Experimentally, Na3AlF6 (P21/c) at ambient pressure has a volume of 11.74 Å³/atom (diffraction). We ran MS-PBEl on Na3AlF6 (space group I4/mmm) (at 10 GPa) and found that its volume is 12.5 Å³ per atom.
When TaNbPd (space group P4/nmm) is calculated with SevenNet-l3i5 (machine-learned potential), the volume is 17.4 Å³ per atom.
We ran HSE06 on Ni₂CuIn₄ (space group R3̄m) and found that its volume is 18.9 Å³ per atom.
We ran GFN1-xTB (tight binding) on TiRh₇ (space group Fm3̄m) (-1% biaxial strain parallel to (110)) and found that its volume is 14.0 Å³ per atom.